DFT results

We ran r2SCAN+D3 on B2 caesium auride and found that its theoretical minimum direct band gap is 1.77 eV.
We ran DFT (LDA) on PrRu4P12 (Im-3) and found that its unit cell dimension a is 7.986 Å. Experiment gives it a = 8.042 Å (filled skutterudite).
We ran rVV10 on CsCl-type ScIr and found that its unit cell dimension a is 3.250 Å. Measurements on ScIr (Pm-3m) find a = 3.205 Å (CsCl type).
We ran optB86b-vdW on orthorhombic InBr (indium monobromide) (No. 63) and found that its unit cell dimension a is 4.494 Å, its b is 12.272 Å and its lattice parameter c is 4.602 Å. Experimentally, InBr (Cmcm) has a = 4.46, b = 12.39, c = 4.73 Å (diffraction, on the paper's own axes).
We ran BEEF-vdW on orthorhombic Ba₃Er₂P₄S₁₆ (No. 60) and found that its unit cell dimension a is 19.482 Å, its b is 10.433 Å and its lattice parameter c is 12.793 Å. Experiment gives it a = 19.078, b = 10.241, c = 12.568 Å (293 K, diffraction, on the paper's own axes).
When cubic ErPt₃ (No. 221) is calculated with AM05, the mean atomic volume is 16 Å³/atom. In the lab, ErPt3 (Pm-3m) shows a volume of 16.63 Å³/atom (diffraction).
When fluorite cadmium difluoride is calculated with PBE+D3, the εs is 9. In experiments on it, the static permittivity is 8.33 (fluorite, 298 K).
When orthorhombic Bi₂ZnB₂O₇ (bismuth zinc oxyborate) (No. 32) (on the r2SCAN structure) is calculated with r2SCANh, the theoretical minimum direct band gap is 3.86 eV.
We ran revPBE+D3 on Heusler Rh2CuSn (Fm-3m) and found that its formation energy per atom is -0.4 eV atom⁻¹.
We ran DFT-r2SCAN on CsCl-type rhodium aluminide and found that its formation energy per atom is -1.2 eV atom⁻¹. In the lab, it shows a formation enthalpy of -212.7 kJ/mol (powder, direct synthesis calorimetry).
We ran MS2 on CdI2-type TiCl2 (P-3m1) and found that its mean atomic volume is 24 Å³/atom.
When tetragonal K₂ZnSn₂Se₆ (No. 130) is calculated with PBE+D3, the mean atomic volume is 29 Å³/atom. Experiment gives it a volume of 29.55 Å³/atom (293 K, diffraction).
We ran r2SCAN+D3 on tetragonal Be₄B (tetraberyllium boride) (No. 129) and found that its elastic constant C33 is 338 GPa, its elastic constant C44 is 191 GPa and its elastic constant C66 is 121 GPa.
When tetragonal SrO₂ (strontium dioxide) (No. 139) is calculated with r2SCANh, the formation energy per atom is -2.1 eV atom⁻¹. In experiments on SrO2 (I4/mmm), the formation enthalpy is -633.4 kJ/mol, or -2.188 eV/atom (298 K).
When tetragonal CuN₃ (cuprous azide) (No. 88) is calculated with r2SCAN0, the formation energy per atom is 0.6 eV atom⁻¹. Experimentally, CuN3 (I41/a) has a formation enthalpy of 66.7 kcal/mol (298 K, azide).
We ran rVV10 on C15b ZrNi₅ and found that its unit cell dimension a is 6.742 Å. Measurements on ZrNi5 (F-43m) find a = 6.71 Å (powder X-ray diffraction).